Computed values

Q: What does HSEsol give for AlIRb2S2 [C2/m]?
A: The calculated smallest direct band-gap energy Eg,dir is 4.21 eV, the density ρ is 2.66 g/cm³ and the formation energy with respect to competing phases is 52 meV/atom.

Q: What does r2SCAN+rVV10 give for FO2V [Pmmn]?
A: The cell volume per atom is 12.9 Å3/atom.

Q: What does DD-r2SCANH give for F2HK [Cmc2_1]?
A: The calculated band gap Eg is 13.24 eV.

Task: estimate the r2SCAN+U result for Br3TlV [P6_3/mmc].
Answer: cell volume per atom 29.5 Å3/atom

Task: estimate the GGA-PBEsol result for MgO3Pt [R-3].
Answer: αK_T (PBEsol, 300 K) 3.19 MPa/K

Q: What does r2SCAN+rVV10 give for CsHg2Pt2 [I4/mmm]?
A: The modulus of rigidity is 23 GPa and the tensile modulus is 61 GPa.

Task: estimate the r2SCAN+rVV10 result for H5K3Mn [I4/mcm].
Answer: density ρ 1.83 g/cm³, formation energy with respect to competing phases -8 meV/atom and E_coh 2.24 eV atom⁻¹

Q: What does GGA-PBE give for PtSbAs [P213]?
A: The ΔHf is -0.47 eV atom⁻¹.

Task: estimate the r2SCAN+U result for NiO3Re [P-31c].
Answer: density ρ 9.74 g/cm³ and formation energy with respect to competing phases 138 meV/atom

Q: What does r²SCAN give for Cs2F6RuTl [Fm-3m]?
A: The bulk modulus B is 41 GPa.

Q: What does r2SCAN+rVV10 give for Cs3MnBr5 [Cmcm]?
A: The cell volume per atom is 35.4 Å3/atom.
Experiment gives Cs3MnBr5 (I4/mcm) a volume of 39.83 Å³/atom (diffraction).

Task: estimate the r2SCAN+U result for BiCrO4 [I4_1/a] (substrate: LaAlO3(001)).
Answer: in-plane strain ε at the best simple match to a cubic LaAlO3(001) substrate 5.2 %, misfit strain for the best symmetry-preserving match to cubic LaAlO3(001) 5.2 %, epitaxial strain on cubic LaAlO3(001) (best simple lattice match that preserves symmetry) 5.2 % and area of the smallest supercell lattice-matched to cubic LaAlO3(001) within 2% 129 Å²